Calculated properties

NaCo2(SeO4)2(OH)·H2O (space group Cm); r2SCAN+rVV10; volume per atom: 10.5 Å^3/atom
SrGa12O19 (strontium gallium oxide) (space group P6_3mc); DFT-r2SCAN; volume per atom: 10.4 Å^3/atom
KInSe2 (potassium indium selenide) (space group Fdd2); HSE06+D3; volume per atom: 30.0 Å^3/atom [observed: KInSe2 (C2/c): volume = 31.17 Å³/atom (diffraction)]
chalcopyrite CdGeAs2; r2SCAN+rVV10; volume per atom: 24.9 Å^3/atom
RuAl3 intermetallic (space group P4_2/mnm); DFT-r2SCAN; volume per atom: 17.3 Å^3/atom
PdSrTeO6 (space group P312); r2SCAN+rVV10; volume per atom: 13.9 Å^3/atom
MgAl2O4 (magnesium aluminum oxide) (space group P2_1/m); DFT-r2SCAN; volume per atom: 9.4 Å^3/atom [observed: MgAl2O4 (Fd-3m): volume = 9.45 Å³/atom (diffraction)]
Cu2B2SeS3 (space group C2); DFT-r2SCAN; volume per atom: 14.7 Å^3/atom